DFT results

Crystal	Symmetry	System	experiment	Functional	Remark	Volume per atom [Å³/atom]
orthorhombic niobium titanium nitride Nb2TiN3	Immm	+1.5% biaxial strain in the (100) plane	-	r²SCAN+D3(BJ)	-	10.4
hexagonal calcium iridium oxide CaIrO3	P6_322	+0.5% biaxial strain in the (0001) plane	unstrained CaIrO3 (Cmcm): volume 11.34 Å³/atom (diffraction)	OFR2	-	13.5
Fe14AlSn	Cmmm	-1% biaxial strain in the (010) plane	-	r²SCAN	doubtful	12.3
LuF3	Pm-3m	+2.4% uniaxial strain along [001]	-	r²SCAN+D4	-	19.9
tetragonal Cu-Ni-Au compound Cu9Ni2Au	P4/mmm	-	-	EAM (force field)	-	12.1
orthorhombic Hg2Cd4SeSTe4	C222	+1% biaxial strain in the (001) plane	-	PET-OMat-S+D3(BJ) (machine-learned potential)	-	32.3
rhombohedral La-Au compound La3Au2	R-3c	-	-	OFR2	-	28.9
Cd2Hg2Te3S	P1	-3% uniaxial strain along [001]	-	Stillinger-Weber (force field)	-	31.1
monoclinic ordered Zn0.375Hg0.625S	Pm	-	-	PET-OMAD-S (machine-learned potential)	-	22.8
monoclinic cesium lead hafnium selenide Cs2PbHfSe4	P2/m	-	-	PET-OMat-S (machine-learned potential)	-	33.1
orthorhombic calcium magnesium zirconium oxide CaMgZr2O6	Pmn2_1	-	-	MACE-MPA-0 (machine-learned potential)	-	12.7
YSe	Pm-3m	-	YSe (Fm-3m): volume 23.76 Å³/atom (diffraction)	PBEsol	doubtful	21.4
orthorhombic Ta-Ti-Co compound TaTi3Co12	Immm	-	-	PBEsol	-	11.4
orthorhombic strontium lanthanum cadmium silicide SrLaCd2Si2	Pmma	-	-	SevenNet-l3i5 (machine-learned potential)	-	25.7
chalcopyrite SnMgSb2	-	-	-	PET-OMAD-S (machine-learned potential)	-	34.3
monoclinic Ni3PdTi2HfP4	Pm	at 8 GPa	-	PET-MAD-S 1.6 (machine-learned potential)	-	13.5
Zr3S4Te2	P3m1	at 6 GPa	-	rev-vdW-DF2	-	22.0
LaCuGe	P-6m2	-0.75% biaxial strain in the (0001) plane	-	MACE-MPA-0 (machine-learned potential)	-	22.4
rhombohedral Rh	R-3m	-	Rh (Fm-3m): volume 13.75 Å³/atom (diffraction)	r²SCAN	-	13.8
V6CoSi7	P4/mmm	-	-	PBEsol	-	12.1
monoclinic Sr-Eu-Ga compound SrEuGa8	C2/m	-	-	PBEsol	-	20.1
monoclinic HfTi2CrC2N2	Cm	Cm order with 42% unlike pairs	-	r²SCAN	-	10.2
orthorhombic lithium uranium oxide Li2UO4	Cmmm	-	Li2UO4 (Pnma): volume 11.73 Å³/atom (diffraction)	GAM	-	13.7
rhombohedral Sr2TeCl2	R-3m	-	-	vdW-DF-cx	-	32.2